DFT results

Calculations on ReIr5 in Cmmm (+1.5% biaxial strain in the (001) plane) with HSE06 hybrid DFT (remark: without LO-TO splitting) yield a highest optical phonon frequency at Γ of 209 cm^-1.

Calculations on MgZn4S3Te2 in R3m with MACE-MPA-0 (machine-learned potential) (remark: without LO-TO splitting) yield a highest optical phonon frequency at Γ of 294 cm^-1.

With PET-OMAD-S (machine-learned potential), we obtain for Sr3In4 in Immm (remark: without LO-TO splitting) a highest optical phonon frequency at Γ of 160 cm^-1.

With PET-OMat-S (machine-learned potential), we obtain for CaMnCr4Se8 in F-43m (+1% uniaxial strain along [111]) (remark: without LO-TO splitting) a highest optical phonon frequency at Γ of 271 cm^-1.

Calculations on SnBeSe2 in P63mc with BEEF-vdW (remark: without LO-TO splitting) yield a highest optical phonon frequency at Γ of 455 cm^-1.

Calculations on Sn2Pt2S7Te in Cm (+1.8% shear strain between [001] and [010]) with r2SCAN meta-GGA (remark: without LO-TO splitting) yield a highest optical phonon frequency at Γ of 337 cm^-1.

With DFT (PBEsol), we obtain for CuBS2 in I-42d (+3% biaxial strain in the (110) plane, other dimensions held) (remark: without LO-TO splitting) a highest optical phonon frequency at Γ of 623 cm^-1.

With MACE-MPA-0 (machine-learned potential), we obtain for FeGa2S4 in P-42m (on the lattice of FeGa2Se4) (remark: without LO-TO splitting) a highest optical phonon frequency at Γ of 272 cm^-1.

In the lab, unstrained Ca2 Cu1 O3 (Immm) shows a highest zone-centre phonon of 670 cm⁻¹ (powder, FTIR transmission). Calculations on Ca2 Cu1 O3 in Immm (ε_[001] = +0.5%, uniaxial) with DFT (PBEsol) (remark: without LO-TO splitting) yield a highest optical phonon frequency at Γ of 661 cm^-1.

Calculations on NaAgF6 in R-3 (+2% uniaxial strain along [1-100]) with r2SCAN meta-GGA (remark: without LO-TO splitting) yield a highest optical phonon frequency at Γ of 636 cm^-1.

Calculations on tetragonal SrHfO3 in I4/mcm (+1.5% biaxial strain in the (110) plane) with DFT (PBEsol) (remark: without LO-TO splitting) yield a highest optical phonon frequency at Γ of 794 cm^-1.

With DFT-LDA, we obtain for Ag3 P1 Se4 in P4̄3m (remark: without LO-TO splitting) a highest optical phonon frequency at Γ of 348 cm^-1.